| compound | symmetry | case | observed | functional | result |
|---|---|---|---|---|---|
| tetragonal NaLaZr₂O₆ | I4̄2m, No. 121 | -3% biaxial strain in the (001) plane | - | DFT (PBE) | m_h* (harmonic average over directions) 1.186 m_0; strain energy E_s 22.65 meV per atom; average in-plane stress (tensile positive) -8.876 GPa |
| hexagonal Nb₂MoN₃ | P6̄m2, No. 187 | - | - | DFT (PBEsol) | ρλ product along [001] 16.56 10⁻¹⁶ Ω m² |
| orthorhombic LuNiB₄ | Pbam, No. 55 | - | - | DFT (PBE) | lattice parameter a 5.845 Å; cell length b 11.34 Å; c lattice constant 3.359 Å |
| orthorhombic HfO₂ | Pbcn, No. 60 | - | HfO2 (phase not stated): static permittivity 25 (bulk value) | DFT (PBEsol) | ε_s 23 |
| trigonal Cs₄Cu₆Te₅ | P31m, No. 157 | +0.8% biaxial strain in the (11-20) plane | - | DFT (PBE) | strain component in the direction normal to (112̄0) -1.152 % |
| orthorhombic Hf₂ZrCN₂ | Imm2, No. 44 | +2% biaxial strain in the (001) plane | - | PET-OMAD-S (machine-learned potential) | mean atomic volume 12 Å3/atom |
| trigonal InGa₂BAs₄ | P3m1, No. 156 | - | - | GFN1-xTB (tight binding) | mean atomic volume 22 Å3/atom |
| Ru2B3 | P63/mmc | - | volume 9.36 Å³/atom (diffraction) | DFT (PBEsol) | mean atomic volume 9 Å3/atom |